Computed values

1. Zr2O2STe [P21, no. 4]: PBEsol (remark: doubtful: it includes the strain energy of another functional's geometry) formation enthalpy -2.29 eV per atom
2. sodium silver oxide (NaAgO) [F-43m, no. 216], (110) slab, thickness t = 10.1 Å: PBE average nearest-neighbour interatomic distance 2.268 Å, z_max − z_min of the slab's atomic positions 8.321 Å, minimum atomic pair distance r_min 2.100 Å
3. tin germanide (Sn4Ge3) [C2/m, no. 12], (001) slab, thickness t = 12.1 Å: SCAN (remark: doubtful: it includes the strain energy of another functional's geometry) E_surf 0.31 J m-2
4. Ta3Ti intermetallic [Fm-3m, no. 225]: MACE-MPA-0 (machine-learned potential) alloy formation energy referenced to the Im-3m phases of tantalum and titanium 23.00 meV/atom
5. Sn3S5Se [R3, no. 146], 2D sheet, 1-layer-thick film: PBE+D3(BJ) formation enthalpy -0.42 eV per atom
6. lanthanum yttrium niobium oxide (La2YNbO7) [Ama2, no. 40]: PBE Y–neighbour distance averaged over the 4 closest atoms 2.298 Å
7. Sn4GeSeTe4 [R3m, no. 160], (11-20) slab, thickness t = 6.6 Å: PBE theoretical min. direct gap 0.613 eV
8. Li4H3ZnN3 [Imm2, no. 44], substitutional C impurity at the N site (C_N) (site 1 of 2), x_C = 16.7%: PBE+D3(BJ) total spin moment per cell 1 μ_B, maximum site-projected spin moment 0.542 μ_B
9. KO3Br [R3m, no. 160], (11-20) slab, thickness t = 12.1 Å: PBE theoretical bandgap 4.30 eV
10. orthorhombic PtSi: r²SCAN+rVV10 density of states within about 0.4 eV of the Fermi energy 0.238 states/eV per atom
11. niobium nitride (NbN), (11-20) thin film, around 7 angstroms thick, outermost niobium swapped out for tantalum: HSE06 (remark: doubtful: this k-mesh is coarse for a metal) work function φ 4.57 eV
12. alpha-quartz SiO2 [P3121], (10-10) surface, 11.6 Å film: HSE06@PBE theoretical min. direct gap 4.298 eV; vs experiment: bulk SiO2 (P42/mnm): optical gap 8.75 eV (single crystal, 290 K, optical absorption threshold)